Calculated properties

intermetallic V<sub>2</sub>Al<sub>3</sub> (P4/m)
functional: DFT (LDA)
density of electronic states g(E) within roughly 0.2 eV on either side of the Fermi level: 0.720 states/eV per atom

calcium gold tin nitride Ca<sub>4</sub>AuSnN<sub>2</sub> (Amm2), (110) facet, 7.1 Å thick film
functional: DFT-r2SCAN
density of electronic states g(E) within roughly 0.2 eV on either side of the Fermi level: 0.441 states/eV per atom

VPdAu (I4mm), (110) surface, 13.6 Å film
functional: DFT-PBEsol
remark: doubtful
density of electronic states g(E) within roughly 0.2 eV on either side of the Fermi level: 0.918 states/eV per atom
electron spin polarization in an energy window around E<sub>F</sub>: 6.99 %
maximum site-projected spin moment: 1.585 μB

nickel gallium phosphide Ni<sub>7</sub>GaP<sub>2</sub> (I4/mmm), (100) facet, 3.6 Å thick film
functional: WC
density of electronic states g(E) within roughly 0.2 eV on either side of the Fermi level: 0.922 states/eV per atom

intermetallic Au<sub>5</sub>CuBi<sub>4</sub> (I4)
functional: DFT-PBEsol
density of electronic states g(E) within roughly 0.2 eV on either side of the Fermi level: 0.438 states/eV per atom
Hill shear modulus: 22.33 GPa
Hill-averaged Young's modulus: 62.09 GPa
C<sub>11</sub>: 134.3 GPa
C<sub>12</sub>: 81.60 GPa
C<sub>13</sub>: 71.17 GPa

Sc2FePt (P4/mmm), (110) surface, 11.2 Å film
functional: DFT-HSE06
density of electronic states g(E) within roughly 0.2 eV on either side of the Fermi level: 0.357 states/eV per atom
electron spin polarization in an energy window around E<sub>F</sub>: 20.87 %
maximum site-projected spin moment: 3.101 μB

Cs2TcF6 (P-3m1), (11-20) surface, 12.4 Å film
functional: DFT-r2SCAN
remark: doubtful: the average over energy may be far from the value at the Fermi level itself, and can even change the other way
density of electronic states g(E) within roughly 0.2 eV on either side of the Fermi level: 1.825 states/eV per atom

intermetallic InAl<sub>8</sub> (I4/mmm), (100) facet, 8.8 Å thick film
functional: DFT-HSE06
density of electronic states g(E) within roughly 0.2 eV on either side of the Fermi level: 0.323 states/eV per atom

LaCo2P2 (P4/nmm)
functional: DFT-r2SCAN
density of electronic states g(E) within roughly 0.2 eV on either side of the Fermi level: 0.508 states/eV per atom
electron spin polarization in an energy window around E<sub>F</sub>: -4.61 %
maximum site-projected spin moment: 0.949 μB
experiment: LaCo2P2 (I4/mmm): ordered moment 0.46 μB (single crystal, for Co, 2 K, spontaneous magnetisation per Co)

BaCu2Si (P63/mmc), (10-10) surface, 7.2 Å film
functional: DFT-PBEsol
remark: doubtful
density of electronic states g(E) within roughly 0.2 eV on either side of the Fermi level: 0.308 states/eV per atom

intermetallic SrCa<sub>3</sub>Zn (Cm), (010) facet, 6.2 Å thick film
functional: DFT-PBEsol
density of electronic states g(E) within roughly 0.2 eV on either side of the Fermi level: 1.346 states/eV per atom

intermetallic Mg<sub>3</sub>PtAu<sub>2</sub> (P4/mmm), (101) facet, 6.0 Å thick film
functional: DFT-r2SCAN
density of electronic states g(E) within roughly 0.2 eV on either side of the Fermi level: 0.352 states/eV per atom

hafnium gold arsenide Hf<sub>6</sub>AuAs<sub>2</sub> (P-62m)
functional: DFT-r2SCAN
density of electronic states g(E) within roughly 0.2 eV on either side of the Fermi level: 0.519 states/eV per atom

iridium cobalt germanide Ir<sub>2</sub>CoGe<sub>4</sub>, film, in (110) orientation,, film thickness ~10 Å, plane indexed on the ordered lattice, Si replacing the outermost Ge atoms
functional: SG4
density of electronic states g(E) within roughly 0.2 eV on either side of the Fermi level: 0.640 states/eV per atom

intermetallic NbRh<sub>2</sub>Al<sub>3</sub>, film, in (110) orientation,, film thickness ~8 Å, plane indexed on the ordered lattice, Ti replacing the outermost Al atoms
functional: DFT-HSE06
density of electronic states g(E) within roughly 0.2 eV on either side of the Fermi level: 0.438 states/eV per atom

scandium nickel antimonide ScNi<sub>2</sub>Sb (Fm-3m), (110) facet, 4.4 Å thick film
functional: DFT (LDA)
remark: doubtful
density of electronic states g(E) within roughly 0.2 eV on either side of the Fermi level: 0.715 states/eV per atom

La<sub>2</sub>AsSe (P4/mmm), (110) facet, 12.1 Å thick film
functional: optB88-vdW
remark: doubtful
density of electronic states g(E) within roughly 0.2 eV on either side of the Fermi level: 0.304 states/eV per atom

Pt2Ni5 (C2/m), (001) surface, 17.0 Å film
functional: DFT-r2SCAN
density of electronic states g(E) within roughly 0.2 eV on either side of the Fermi level: 1.068 states/eV per atom
electron spin polarization in an energy window around E<sub>F</sub>: -72.30 %
maximum site-projected spin moment: 1.033 μB

intermetallic La<sub>2</sub>Ni<sub>2</sub>Au (Cmmm), (100) facet, 7.8 Å thick film
functional: r²SCAN+rVV10
density of electronic states g(E) within roughly 0.2 eV on either side of the Fermi level: 0.768 states/eV per atom

intermetallic W<sub>2</sub>CoPt (I4/mmm), (100) facet, 7.5 Å thick film
functional: HSE03+SOC
density of electronic states g(E) within roughly 0.2 eV on either side of the Fermi level: 0.521 states/eV per atom

intermetallic SrAgCu, film, in (11-20) orientation,, around 11 Å in thickness
functional: DFT-PBEsol
remark: doubtful
density of electronic states g(E) within roughly 0.2 eV on either side of the Fermi level: 0.406 states/eV per atom

intermetallic Sc<sub>5</sub>In<sub>2</sub>Al (I4/mmm), (100) facet, 8.9 Å thick film
functional: r²SCAN+D3(BJ)-ATM
density of electronic states g(E) within roughly 0.2 eV on either side of the Fermi level: 1.292 states/eV per atom

intermetallic TiAg<sub>4</sub> (I4/m), (100) facet, 16.1 Å thick film
functional: DFT-PBEsol
density of electronic states g(E) within roughly 0.2 eV on either side of the Fermi level: 0.671 states/eV per atom

intermetallic Ti<sub>2</sub>Al (P-62m)
functional: DFT (LDA)
density of electronic states g(E) within roughly 0.2 eV on either side of the Fermi level: 0.742 states/eV per atom

GeSeTe (Pmm2)
functional: r²SCAN+D3(BJ)
density of electronic states g(E) within roughly 0.2 eV on either side of the Fermi level: 0.275 states/eV per atom
Fermi velocity averaged over the Fermi surface: 4.996 10⁵ m/s

intermetallic CaRhSn<sub>2</sub> (Cmcm)
functional: DFT-r2SCAN
density of electronic states g(E) within roughly 0.2 eV on either side of the Fermi level: 0.381 states/eV per atom

Sc<sub>3</sub>Ru<sub>3</sub>BP<sub>2</sub> (P-62m), (10-10) facet, 11.3 Å thick film
functional: DFT-r2SCAN
density of electronic states g(E) within roughly 0.2 eV on either side of the Fermi level: 0.429 states/eV per atom

intermetallic La<sub>2</sub>CrAl<sub>3</sub> (P6<sub>3</sub>/mmc), (10-10) facet, 4.9 Å thick film
functional: DFT-r2SCAN
density of electronic states g(E) within roughly 0.2 eV on either side of the Fermi level: 0.706 states/eV per atom
electron spin polarization in an energy window around E<sub>F</sub>: 7.35 %
maximum site-projected spin moment: 3.717 μB

Y4SeS2 (R-3m), (10-11) surface, 6.6 Å film
functional: r²SCAN+D3(BJ)
density of electronic states g(E) within roughly 0.2 eV on either side of the Fermi level: 0.861 states/eV per atom

TaRhNiZn (I-4m2)
functional: DFT-PBEsol
density of electronic states g(E) within roughly 0.2 eV on either side of the Fermi level: 0.541 states/eV per atom
Fermi velocity averaged over the Fermi surface: 1.762 10⁵ m/s
Hill shear modulus: 67.48 GPa
Hill-averaged Young's modulus: 184.1 GPa
C<sub>11</sub>: 252.4 GPa
C<sub>12</sub>: 220.3 GPa

intermetallic Sc<sub>2</sub>AuGa<sub>3</sub> (P3m1), (11-20) facet, 6.5 Å thick film
functional: r²SCAN+SOC
density of electronic states g(E) within roughly 0.2 eV on either side of the Fermi level: 0.716 states/eV per atom

tantalum vanadium nitride TaV<sub>2</sub>N (C2/m), (010) facet, 8.7 Å thick film
functional: TM
density of electronic states g(E) within roughly 0.2 eV on either side of the Fermi level: 0.755 states/eV per atom